According to DFT-r2SCAN, Ge2CO6 (C222, no. 21) has a me* of 0.48 m_0. At the DFT (LDA) level, InAu3 (Cmmm, no. 65) (remark: doubtful) shows a D(E) averaged from about 0.2 eV below to about 0.2 eV above EF of 0.242 states/eV per atom and an average Fermi velocity of 12.45 10⁵ m/s. At the PBE+D3(BJ) level, ordered W0.5Mo0.5S2 (R3m, no. 160) (uniaxially strained by +1.5% along [1-100]) shows a cell volume per atom of 17.4 Å3/atom. In the lab, unstrained MnLi2O3 (C2/m) shows a volume of 8.32 Å³/atom (diffraction). At the DFT-PBEsol level, layered MnLi2O3 (C2/m, no. 12) (uniaxially strained by +0.75% along [100]) (remark: not the ground state) shows a cell volume per atom of 8.1 Å3/atom. At the DFT-PBE level, Co4N (Pm-3m, no. 221) (shear strain of +1.12% between the [001] and [110] directions) shows a mean distance to the closest neighbouring atom of 2.019 Å, a minimum first-shell distance around N of 1.866 Å and a maximum first-shell bond length around nitrogen of 1.866 Å. At the DFT-PBEsol level, SnAg2Au3 (C2/m, no. 12) shows a minimum first-shell distance around Au of 2.818 Å and a maximum first-shell bond length around gold of 3.043 Å. According to DFT-r2SCAN, Lu4Ti3O12 (R-3) (at 8 GPa) has a me* of 1.40 m_0. According to DFT-PBE, AlInMgO4 (R3m, no. 160) (remark: doubtful: it includes the strain energy of another functional's geometry) has an E_form of -2.37 eV/atom. At the DFT-r2SCAN level, SnTi2PbO6 (P4/mmm, no. 123) shows a cell volume per atom of 12.1 Å3/atom. At the RPBE level, Al2BiScO6 (R3, no. 146) shows a calculated Eg of 3.03 eV. At the DFT-PBEsol level, Al3P2As (P3m1) (-1.2% biaxial strain in the (0001) plane) shows a lattice constant a of 3.870 Å, a c of 9.661 Å, a D_calc of 2.886 g cm⁻³, a mean distance to the closest neighbouring atom of 2.375 Å, a minimum first-shell distance around As of 2.409 Å and a maximum first-shell bond length around arsenic of 2.451 Å. At the TPSS level, rutile-type ZrO2 (P42/mnm) (remark: doubtful: it includes the strain energy of another functional's geometry) shows a relative energy (fluorite-type polymorph taken as zero) of 20.83 meV atom⁻¹.